Q: What does PET-OMat-S (machine-learned potential) give for CoNi₄Si₃Y₂ (space group P-4m2) (-1% uniaxial strain along [100])?
A: The mean atomic volume is 14.7 Å3/atom.

Task: estimate the HSE06+D3(BJ) result for HfS₆Sn₃Te₂ (space group P3m1) (remark: doubtful: it includes the strain energy of another functional's geometry).
Answer: enthalpy of formation -0.70 eV/atom

Task: estimate the BEEF-vdW result for niobium(II) sulfide (NbS) (space group P-6m2) (-2% biaxial strain in the (10-10) plane).
Answer: mean atomic volume 15.4 Å3/atom
In experiments on unstrained NbS (P-6m2), the volume is 15.55 Å³/atom (diffraction).

Q: What does PBEsol give for Cl₃Rb (space group R-3m)?
A: The enthalpy of formation is -1.07 eV/atom.

Q: What does r2SCAN give for TaNb10 (space group C2/m) (at 10 GPa)?
A: The DOS within ~0.4 eV of EF is 1.296 states/eV per atom.

Q: What does LAK give for Ba3Hf2S7 (space group I4/mmm) (remark: doubtful: it includes the strain energy of another functional's geometry)?
A: The enthalpy of formation is -2.21 eV/atom.

Q: What does RPA@r2SCAN give for GeTaTi (space group P4/nmm)?
A: The enthalpy of formation is -0.47 eV/atom.

Q: What does HSE06+D3(BJ) give for montroydite (mercury monoxide) (space group Pnma) (-0.8% uniaxial strain along [010])?
A: The strong optical absorption onset E_onset at 10 μm⁻¹ is 3.527 eV, the reflectivity at 589 nm is 17.78 %, the index of refraction at 589 nm is 2.458, the imaginary part of the refractive index at 589 nm is 0.000, the index of refraction at 193 nm is 2.180 and the imaginary part of the refractive index at 193 nm is 1.315.
Experiment gives unstrained HgO (Pnma) a refractive index of 2.5 (293 K).

Task: estimate the PBEsol result for La₆O₆S₂Se (space group P-31m) (on the lattice of Yb6O6SeS2).
Answer: Hill shear modulus 52.05 GPa, isotropic Young's modulus in the Voigt–Reuss–Hill (VRH) scheme 146.8 GPa, C11 340.8 GPa, C12 269.6 GPa and C13 225.3 GPa

Q: What does SCAN+rVV10 give for CaAgZnSi2 (space group F222) (F222 order)?
A: The DOS within ~0.4 eV of EF is 0.197 states/eV per atom.

Task: estimate the HSE06 result for CrV2S4 (space group P-1) (remark: doubtful: it includes the strain energy of another functional's geometry).
Answer: enthalpy of formation -1.11 eV/atom

Task: estimate the HSE06 result for CoNb₂Ru₅Ta₂ (space group P-1).
Answer: calculated bandgap 0.00 eV